Ti2SnC MAX phase (P63/mmc); BLYP; lattice constant a 3.227 Å; lattice constant c 13.947 Å; vs measured: a = 3.163, c = 13.675 Å